Calculated properties

HfSn₃O₈ (Cm, monoclinic), neutral O vacancy (site 8 of 8), calculated in a cell of 36 atoms / OFR2 (remark: doubtful) / theoretical widest band gap in the vicinity of the Fermi level: 1.341 eV
CuIn₄(001) surface (P4/nbm, tetragonal), d_slab = 11.5 Å / HSE06 / theoretical energy gap: 0.00 eV
lead(IV) sulfide (PbS₂) (Pnnm, orthorhombic), (100) face, d_slab = 10.8 Å / HISS / E_vac − E_CBM: 3.67 eV
RhSn₄(001) surface (I4₁/acd, tetragonal), d_slab = 17.4 Å / WC (remark: doubtful) / density of states within about 0.2 eV of the Fermi energy: 0.295 states/eV per atom
Li₂IrBr₆ (R3̄, rhombohedral) / rev-vdW-DF2 / enthalpy of formation: -1.06 eV atom⁻¹
Sc3Ni2Ga (P4/mmm), (110) surface, 11.2 Å film / HSE06 / work function Φ: 3.59 eV
NbO (Pm-3m), H substituting for O, 1 in 12 / PBEsol / substitution energy E_sub: 4.91 eV
Ti₉Zn₃C₂N (P3̄m1, trigonal) / r2SCAN / density of states within about 0.4 eV of the Fermi energy: 0.600 states/eV per atom / energy of mixing ΔE_mix (reference states: Ti₃ZnN and Ti₃ZnC, both in space group Pm3̄m): -2.020 meV/atom
manganese monoboride (MnB) (Cmcm, orthorhombic), (001) face, d_slab = 13.2 Å / HSE06 / work function Φ: 4.41 eV
Na2Te3Mo3O16 (C2), neutral O vacancy (site 3 of 8), 24-atom cell / HSE06 / theoretical widest band gap in the vicinity of the Fermi level: 2.336 eV / theoretical HOMO-LUMO gap: 2.336 eV / net spin magnetisation per cell: 2 μB; vs expt.: undoped Na2Te3Mo3O16 (C2): band gap 2.95 eV
Cd3SeTe2 (Cm), Sb substituting for Te (site 3 of 4), 1 in 12 / r2SCAN-L / theoretical widest band gap in the vicinity of the Fermi level: 0.659 eV / theoretical HOMO-LUMO gap: 0.000 eV
Hf6Al2N (Fm-3m), (111) surface, 5.0 Å film / HSE06 / work function Φ: 4.33 eV